{"compound": "Y2IrZn", "space_group": "P21/m", "method": "DFT (r2SCAN)", "E_f [eV per atom]": -0.69}
{"compound": "chalcopyrite ZnGeAs2", "space_group": "I-42d", "system": "(101) surface", "method": "DFT (r2SCAN)", "surface formation energy [J/m2]": 0.75}
{"compound": "Ga2K2Sb2O7", "space_group": "P-3, No. 147", "method": "DFT (r2SCAN)", "electronic dielectric permittivity ε_el (r2SCAN meta-GGA)": 3.11}
{"compound": "chalcopyrite MgGeAs2", "system": "start: r²SCAN, carriers: electrons", "method": "G0W0@r²SCAN", "G0W0 electron effective mass along the lightest direction [m_0]": 0.12, "maximum eigenvalue of the G0W0 electron effective mass tensor [m_0]": 0.13, "n-type DOS effective mass m_d* at the G₀W₀ level [m_0]": 0.12, "assured m*_DOS,e (G₀W₀) [m_0]": 0.12, "G0W0 Fermi surface complexity factor for electrons": 0.9, "assured n-type complexity factor calculated with G0W0": 0.9}
{"compound": "InGa3O6", "space_group": "Cm", "method": "a fit to the RPA's screening (on r²SCAN's bands)", "screening wave vector [Å⁻¹]": 1.42}
{"compound": "LiZrS2", "space_group": "R-3m", "system": "anion: S", "method": "r²SCAN+rVV10", "hydrolysis energy (forming H2S) [eV per H₂O]": -1.28}
{"compound": "scheelite-type MoBaO4", "method": "hybrid DFT (HSE06)", "HSE06 BTE lattice thermal conductivity κ_L in the best-conducting direction at 300 K [W m-1 K-1]": 2.28}
{"compound": "Na3Y3B4O12", "space_group": "P6_3mc, No. 186", "method": "r²SCAN+rVV10", "cell volume per atom [Å^3/atom]": 13.5, "observed": "volume 13.59 Å³/atom (293 K, diffraction)"}
{"compound": "Al2GaN3", "space_group": "Cmc2_1, No. 36", "method": "DFT (r2SCAN)", "E_f [eV per atom]": -1.30}
{"compound": "Hf5Si3", "space_group": "P63/mcm", "method": "DFT (r2SCAN)", "density [g/cm³]": 11.06, "energy relative to competing phases [meV/atom]": 38, "crystal binding energy relative to isolated atoms [eV per atom]": 6.51, "DOS at the Fermi level [per eV per atom]": 0.36, "observed": "density 10.8 g/cm³ (D8_8, possibly stabilised by C, N, O or B impurities, X-ray density)"}
{"compound": "YAlSe3", "space_group": "Cmcm", "method": "TASK", "calculated difference between the minimum direct gap and the fundamental gap with the TASK functional [eV]": 0.14}
{"compound": "Ti3ZnC2", "space_group": "P63/mmc", "method": "linear response in r²SCAN", "EPC constant λ": 0.29}
{"compound": "Mg2Ag2TeO6", "space_group": "C2/m, No. 12", "method": "DFT (r2SCAN)", "cell volume per atom [Å^3/atom]": 13.8}
{"compound": "TlNd3C", "space_group": "Pm-3m, No. 221", "method": "DFT (r2SCAN)", "bulk modulus K [GPa]": 67}
{"compound": "HfTiInN", "space_group": "P63mc", "system": "no spin", "method": "DFT (r2SCAN)", "calculated E_gap [eV]": 0.00}
{"compound": "SnSbSe3", "space_group": "R3m", "method": "r²SCAN+rVV10, from the Fermi surface", "mean plasma frequency [eV]": 3.05}
{"compound": "Mg2SrAs2", "space_group": "P-3m1, No. 164", "method": "G0W0@r²SCAN, before the exciton", "calculated G₀W₀ quasiparticle gap (excitonic effects neglected) [eV]": 2.43}
{"compound": "β-Tb", "method": "DFT (r2SCAN)", "density [g/cm³]": 8.08, "DOS at the Fermi level [per eV per atom]": 2.21, "observed": "density 7.82 g/cm³ (β, body-centered cubic, 1562 K)"}
{"compound": "TlSc4Se3", "space_group": "P63/mmc", "method": "DFT (PBEsol)", "bulk modulus K [GPa]": 82}
{"compound": "Na3AlF6", "space_group": "P21/c", "method": "DFT (r2SCAN)", "calculated E_gap [eV]": 7.98}
{"compound": "InY3S6", "space_group": "R3, No. 146", "method": "DFT (r2SCAN)", "density [g/cm³]": 3.87, "energy relative to competing phases [meV/atom]": 46, "crystal binding energy relative to isolated atoms [eV per atom]": 5.20}
{"compound": "Bi2Ti3", "space_group": "R-3m, No. 166", "method": "DFT (r2SCAN)", "current spin polarization P (majority minus minority) [%]": 0.00, "lowest Drude plasma frequency in any crystal direction [eV]": 1.35, "ħω_p (largest principal component) [eV]": 2.14, "resistivity–mean free path product [10⁻¹⁶ Ω m²]": 35.1, "minimum ρλ over the transport axes [10⁻¹⁶ Ω m²]": 28.8, "ρλ along the worst axis [10⁻¹⁶ Ω m²]": 62.3}
{"compound": "ZrCa4N4", "space_group": "P-1, No. 2", "method": "hybrid DFT (HSE06)", "calculated E_gap [eV]": 2.16}
{"compound": "CdHgMg2S4", "space_group": "I-42m, No. 121", "method": "r²SCAN+rVV10", "largest eigenvalue of κ_lat (r2SCAN, phonon BTE, T = 300 K) [W m-1 K-1]": 4.19, "gain in phonon thermal conductivity at 300 K on removing isotope scattering (r2SCAN with a dispersion correction) [%]": 1.57}